2H-tungsten disulfide in P63/mmc, No. 194 / PBE / theoretical band gap: 1.01 eV; vs observed: band gap = 1.35 eV (indirect)
ordered Hf0.5Zr0.5Se2 in P21/m, No. 11 / HSE06@PBE / theoretical band gap: 1.47 eV
TiMnIr2Br12 in C2 / HSE06 / theoretical band gap: 1.71 eV
ordered SrSe0.5S0.5(110) in P4/mmm, No. 123, t_film = 12.4 Å / HSE06@PBE / theoretical band gap: 3.43 eV
ordered Mg0.5Zn0.5Te0.75Se0.25 in R3m, No. 160 / HSE06 / theoretical band gap: 1.66 eV
ordered In0.5Ga0.5AlO3 in R3, No. 146 / LDA / theoretical band gap: 3.13 eV
Zn3SO2(110) in Cmc21, No. 36, t_film = 10.4 Å / PBE0@PBE / theoretical band gap: 3.80 eV
B20 cobalt monogermanide in P213, No. 198 / HSEsol (remark: doubtful: the step to a band edge, which was taken from another method's bands, may not hold here) / theoretical band gap: 0.00 eV; vs observed: band gap = 0 eV (metallic, no gap)
ordered Hf0.4Ti0.6N(001) in Immm, No. 71, t_film = 22.9 Å / PBEsol / theoretical band gap: 0.00 eV
W2V(001) in Fmmm, No. 69, t_film = 6.5 Å / PBEsol / theoretical band gap: 0.00 eV
Li2ReCl6 in R-3, sheet, 2 layers / LDA / theoretical band gap: 0.67 eV
zinc-blende BeSe in F-43m / GW (G0W0@PBE) / theoretical band gap: 3.63 eV; vs observed: band gap = 4.2 eV